First-principles data

At the PET-OMat-S (machine-learned potential) level, GdMnRuSi2 (I-4m2, tetragonal) shows a C44 of 88.98 GPa, a Voigt-Reuss-Hill Poisson ratio ν_VRH of 0.274, a polycrystalline longitudinal sound velocity of 5.733 km/s, a polycrystalline transverse sound velocity of 3.201 km/s and an elastic-constant Debye temperature TD of 417.0 K.
At the rVV10 level, C8H6N2O2Se4 (P-1, triclinic) ((100) plane strained biaxially by +1.6%, remaining dimensions unchanged) shows a harmonic average of the effective mass of holes over crystal directions of 0.484 m₀, a ΔE vs. the undeformed cell of 0.636 meV atom⁻¹ and an average in-plane normal stress (+ tensile, − compressive) of 0.451 GPa.
At the DFT (PBEsol) level, Sc5Co4Ge (P4/mmm, tetragonal) (with the lattice vectors of Sc5Co4Sn) shows an average nearest-neighbour interatomic distance of 2.724 angstrom and an average distance from the Ge site to its 12 nearest neighbors of 3.037 angstrom.
According to DFT (r2SCAN), BaSrLaRuO6 (F-43m, cubic) (remark: not the ground state) has a net spin moment of 0.3 μB/atom.
According to r2SCAN+D4, C6H13ClN2 (Cmc21, orthorhombic) (at a pressure of 3 GPa) has a harmonic average of the effective mass of holes over crystal directions of 5.467 m₀.
According to MACE-MPA-0 (machine-learned potential), Mg3SnSSe3 (Cm, monoclinic) has a heat of formation of -1.0 eV per atom.
According to rev-vdW-DF2, ScIn2S4 (R-3m, rhombohedral) (with the lattice vectors of ScIn2Se4) has a theoretical VBM–CBM gap of 0.0 eV.
At the PBEsol+DMFT level, Sr2FeMoO6 (I4/m) shows a highest long-lived on-site d-electron moment in the paramagnetic (PM) phase of 4.695 μB and a max. instantaneous d moment of 4.726 μB.
At the DFT (r2SCAN) level, VFe2C (Pna21, orthorhombic) (under uniaxial strain of -0.75% in the [100] direction) (remark: doubtful) shows a density of electronic states g(E) within roughly 0.4 eV on either side of the Fermi level of 0.614 states/eV per atom, an electron spin polarization in an energy window around EF of -34.47 %, a largest local magnetic moment (spin contribution) of 2.332 μB, a ΔE vs. the undeformed cell of 0.479 meV atom⁻¹ and a longitudinal stress in uniaxial tension (+) or compression (−) of -1.785 GPa.
According to hybrid DFT (HSE06), scheelite-type BaWO4 (I41/a) (-1.2% uniaxial strain along [001]) has a theoretical VBM–CBM gap of 6.3 eV.
At the DFT (PBEsol) level, VCrMo2C2N2 (P-3m1, trigonal) shows a density of electronic states g(E) within roughly 0.4 eV on either side of the Fermi level of 0.393 states/eV per atom.
According to WC, Zr6FeCd5 (Immm, orthorhombic) has a density of electronic states g(E) within roughly 0.4 eV on either side of the Fermi level of 0.825 states/eV per atom.
At the rigid-ion Morse (force field) level, BTO (BaTiO3) (P21/m, monoclinic) shows a volume per atom of 20 Å3/atom. In experiments on BaTiO3 (R3m), the volume is 12.85 Å³/atom (diffraction).
At the DFT-LDA level, Mg4Hf4Cu3AgZn4 (P-43m, cubic) (remark: doubtful) shows a density of electronic states g(E) within roughly 0.4 eV on either side of the Fermi level of 0.379 states/eV per atom.
According to r2SCAN+D3(BJ)-ATM, Sr2Zr3O8 (C2/m, monoclinic) (at a pressure of 8 GPa) has a harmonic average of the effective mass of holes over crystal directions of 2.014 m₀.
According to DFT (r2SCAN), LaB6 (P4/mmm) (on the lattice of PuB6) has a bulk modulus B of 200 GPa. Experimentally, unstrained LaB6 (CaB6 type, Pm-3m) has a bulk modulus of 173 GPa.